Task: estimate the HSE06@PBE result for a (010) slab of Al3PAs2 in Cc, #9 (6.0 Å film).
Answer: calculated band gap 0.85 eV

Task: estimate the r2SCAN+D3(BJ) result for Ge replacing Ga (next to 1 Ga and 3 Te) in ordered GaTe0.5Se0.5 in P6_3mc, #186 (1 in 16).
Answer: calculated energy separation between the highest filled and lowest empty states 0.000 eV

Task: estimate the PBEsol result for a neutral vacancy on the Nb sublattice (6-fold site) in Ta3Nb2VN6 in P3, #143 (36-atom cell).
Answer: density of states N(E) averaged over approximately E_F ± 0.4 eV 0.251 states/eV per atom

Q: What does PBE give for Ge replacing Al (5-fold site) in SrAl4 in I4/mmm, #139 (12.5% Ge)?
A: The density of states N(E) averaged over approximately E_F ± 0.4 eV is 0.353 states/eV per atom.

Q: What does LDA give for In2Ga3BN6 in P-6, #174?
A: The directionally averaged hole effective mass (harmonic mean) is 2.181 mₑ.

Task: estimate the revTPSS result for a neutral vacancy on the Si sublattice in ordered RuGe0.25Si0.75 in R3, #146 (32-atom cell, from the pure elements) (remark: doubtful: it includes the strain energy of another functional's geometry).
Answer: formation energy 3.62 eV

Q: What does MACE-MPA-0 (machine-learned potential) give for Li substituting for Hg in HgZnS2 in P3m1 (1 in 9)?
A: The ΔE_sub is -1.80 eV.

Task: estimate the PBEsol result for a (11-20) slab of BaGa4Sn in P3m1, #156 (7.1 Å film).
Answer: surface energy 0.54 J m⁻²

Task: estimate the LDA result for a neutral Te vacancy (site 1 of 3) in Zr2SeTe3 in P3m1 (24-atom cell, from the pure elements) (remark: doubtful: it includes the strain energy of another functional's geometry).
Answer: formation energy 1.81 eV

Task: estimate the r2SCAN result for Li4Al3GaO8 in P1, #1.
Answer: directionally averaged hole effective mass (harmonic mean) 3.564 mₑ and LiGaO2–LiAlO2 mixing energy (Pna21 endmembers as reference) 1.892 meV atom⁻¹

Task: estimate the PBE result for neutral interstitial H in Cr3Si-type Ti3Pt (32-atom cell).
Answer: maximum atomic displacement in the host lattice 0.058 Å

Q: What does LDA give for ordered CsCl0.5I0.5 in R-3m, #166?
A: The formation energy per atom is -1.97 eV/atom.

In experiments on KHF2 (I4/mcm), the volume is 13.68 Å³/atom (diffraction).
Q: What does LDA give for KHF2 in I4/mcm?
A: The cell volume per atom is 12.1 A^3/atom.

Task: estimate the PBEsol result for a neutral vacancy on the Zn sublattice (next to 3 S and 1 Se) in Cd2Zn2S3Se in P3m1, #156 (32-atom cell).
Answer: mean outward displacement of first-shell atoms from the defect site -0.069 Å and maximum atomic displacement in the host lattice 0.321 Å

Q: What does RPBE give for ordered Sn0.25Si0.75 in R3m, #160?
A: The calculated smallest valence-to-conduction band gap at the same k-point is 0.375 eV.

Task: estimate the PBE+D3(BJ) result for a neutral vacancy on the As sublattice (site 2 of 6) in ordered In0.5Ga0.5As in P1, #1 (24-atom cell, from the pure elements) (remark: doubtful: it includes the strain energy of another functional's geometry).
Answer: formation energy 2.36 eV

Q: What does HSE06 give for Ge2Sc2Se5 in P-3m1?
A: The calculated band gap is 1.17 eV.

Task: estimate the r2SCAN result for a (100) slab of hafnium dioxide in P4_2/nmc, #137 (8.9 Å film).
Answer: surface energy 1.75 J m⁻²

Q: What does HSE06@PBE give for a (11-20) slab of Cs2PtC2 in P-3m1, #164 (5.8 Å film)?
A: The calculated smallest valence-to-conduction band gap at the same k-point is 1.944 eV.

Task: estimate the PBEsol result for a (100) slab of lead dibromide in P4_2/mnm, #136 (14.1 Å film).
Answer: conduction band minimum below the vacuum level 3.86 eV

Q: What does HSE06@PBE give for a (100) slab of SnGeSi4 in Imm2, #44 (8.1 Å film, hydrogen-capped)?
A: The calculated smallest valence-to-conduction band gap at the same k-point is 1.575 eV.

Measurements on CsICl2 (R-3m) find a formation enthalpy of -511 kJ/mol (powder, reaction calorimetry with aqueous silver nitrate).
Q: What does PET-MAD-S 1.6 (machine-learned potential) give for caesium dichloroiodide in R-3m, #166?
A: The formation energy per atom is -1.38 eV/atom.

Task: estimate the PBE result for ordered Sn0.5Si0.5O2 in Pmn2_1, #31.
Answer: static ε_r 13.9

Q: What does RPBE give for the (001) surface of LiH in Fm-3m (16.1 Å film)?
A: The conduction band minimum below the vacuum level is 1.55 eV.

Q: What does PBE give for a (100) slab of OsSbSe in P2_1/c, #14 (11.7 Å film)?
A: The calculated band gap is 0.16 eV.

Task: estimate the PBEsol result for a (100)-cut slab of ordered W0.5Mo0.5Si2 (about 8 Å thick ({001} on the underlying tetragonal axes), with As for the outermost Si).
Answer: density of states N(E) averaged over approximately E_F ± 0.2 eV 0.736 states/eV per atom

Task: estimate the PBE result for a (100) slab of PtNiGeSi in P2_1, #4 (9.7 Å film).
Answer: mean nearest-neighbour distance 2.410 Å, slab thickness d between the centres of the outermost atoms 8.325 Å and min. internuclear distance 2.354 Å

Task: estimate the LAK result for TaNb2AlCN3 in Pmm2, #25 (remark: doubtful: it includes the strain energy of another functional's geometry).
Answer: formation energy per atom -0.83 eV/atom

Q: What does PBE0 give for ordered WSe1.25S0.75 in Cm, #8?
A: The calculated largest energy gap near the Fermi level is 2.144 eV and the calculated energy separation between the highest filled and lowest empty states is 2.144 eV.

Task: estimate the r2SCAN result for the (11-20) surface of Ca2Zn2S3Se in P3m1 (8.3 Å film) (remark: doubtful: it includes the strain energy of another functional's geometry).
Answer: surface energy 0.36 J m⁻²

In the lab, In0.4Ga0.6As (alloy, F-43m) shows a band gap of 0.9 eV (polycrystal, direct, n-type, extrapolated to 0 K, optical absorption).
Task: estimate the PBEsol result for a (100) slab of ordered In0.4Ga0.6As in I-4m2, #119 (4.1 Å film).
Answer: calculated band gap 1.15 eV

Task: estimate the PBE result for a (11-20) slab of SnGeSeTe in R3m, #160 (8.4 Å film).
Answer: ionization potential (IP) 4.76 eV